intermetallic ScMg3 [No. 194] was studied in GGA-PBEsol, where its volume equals 22.4 Å³ per atom.
Within PET-MAD-S 1.6 (machine-learned potential), ε-TiO is found to have a volume of 10.3 Å³ per atom. Measurements on TiO (Fm-3m) find a volume of 9.11 Å³/atom (diffraction).
Within LDA+U, BeZn2Te3 [P3m1] (at 2 GPa) is found to have a volume of 24.4 Å³ per atom.
Within GGA-PBEsol, SrZnOTe [P63mc] (-1.5% biaxial strain in the (10-10) plane) is found to have a volume of 22.4 Å³ per atom.
Within GGA-PBEsol, Fr5CuO2S [No. 123] is found to have a volume of 36.3 Å³ per atom.
Ca4AsSe2Cl [No. 139] was studied in r²SCAN+D3(BJ), where its volume equals 25.5 Å³ per atom.
TiWS2Se2 [No. 8] was studied in rVV10, where its volume equals 20.4 Å³ per atom.
Si7C [No. 25] (+1.2% uniaxial strain along [010]) was studied in GFN1-xTB (tight binding), where its volume equals 18.9 Å³ per atom.
Within GFN1-xTB (tight binding), Ga2Al3P2As3 [R3m] is found to have a volume of 22.1 Å³ per atom.
Within DFT-LDA, intermetallic TiGaAl [No. 187] is found to have a volume of 15.1 Å³ per atom.
Within r²SCANh, KNa2BP2 [No. 139] is found to have a volume of 25.6 Å³ per atom.
Within r²SCAN+rVV10, PtRhCu6 [P4/mmm] is found to have a volume of 12.2 Å³ per atom.